DFT results

alpha-GeSe ((100) biaxial strain, ε = -0.8%) was studied in rev-vdW-DF2, where its volume equals 23.1 Å³/atom. Measurements on unstrained GeSe (Pnma) find a volume of 22.57 Å³/atom (diffraction).

orthorhombic PbZn$_4$Se$_5$ [Imm2] was studied in LDA (remark: doubtful), where its electron effective mass equals 0.65 m_e.

rock-salt ScN [Fm-3m] (+0.75% shear strain between [001] and [110]) was studied in PET-OMAD-S (machine-learned potential), where its lowest optical phonon at the zone centre (negative if imaginary) equals 338.2 cm⁻¹.

Within r²SCAN, tetragonal MoO$_2$ is found to have a density of states within about 0.2 eV of the Fermi level of 0.190 states/eV per atom, a spin polarisation near the Fermi level of 100 % and a largest spin moment on one atom of 1.170 μB.

Within GGA-PBEsol, monoclinic ordered PtNiGe$_{0.5}$Si$_{1.5}$ [Pm] ((001) biaxial strain, ε = -1.6%) is found to have a density of states within about 0.2 eV of the Fermi level of 0.359 states/eV per atom, an energy relative to the unstrained cell of 6.426 meV/atom and a mean in-plane stress, positive in tension of -4.598 GPa.

Within LDA, rhombohedral NaSn$_2$As$_2$ [R$\bar{3}$m] is found to have a volume of 24.7 Å³/atom. When it is measured, the volume is 25.55 Å³/atom (diffraction).

Hf2Si3C5 [R3m] (+2% biaxial strain in the (0001) plane) was studied in GGA-PBE, where its strain normal to the (0001) plane equals -1.109 %.

Within GW (G0W0@PBE), monoclinic ordered Sn$_{0.25}$Ge$_{0.75}$S [Pm] is found to have a calculated band gap of 1.25 eV. In the lab, Sn0.25Ge0.75S (Pnma) shows a band gap of 1.4 eV (nanostructure, diffuse reflectance).